Simulation summary

Al3B5N8 (Imm2), at 3 GPa / r2SCAN / theoretical direct gap E$_g$,dir 2.276 eV
rhombohedral Hf$_5$C$_2$N$_3$ (#166) / PET-MAD-S 1.6 (machine-learned potential) / min. optical phonon freq. at Γ (imag. as negative) 72.61 cm⁻¹
tetragonal SrFe$_2$ZrO$_6$ (#123) / HSE06 / maximum local spin moment 3.936 μB
Au (C2/m) / EAM (force field) (remark: doubtful) / V/N 17.0 Å^3/atom; vs expt.: Au (Fm-3m): volume 16.96 Å³/atom (diffraction)
rhombohedral TaSi$_4$C$_5$ (#160) / PBEsol / V/N 11.1 Å^3/atom
CuGaS2 (P-6m2) / SevenNet-0 (machine-learned potential) (remark: doubtful: it includes the strain energy of another functional's geometry) / enthalpy of formation -0.26 eV atom⁻¹
hexagonal AuZn$_3$ (#187), constrained to the AuCu$_3$ lattice / WC / density of states within about 0.2 eV of the Fermi energy 0.200 states/eV per atom / average Fermi velocity 10.66 10⁵ m/s
W3Ta3PtAg (Pmmm) / r2SCAN / V/N 16.6 Å^3/atom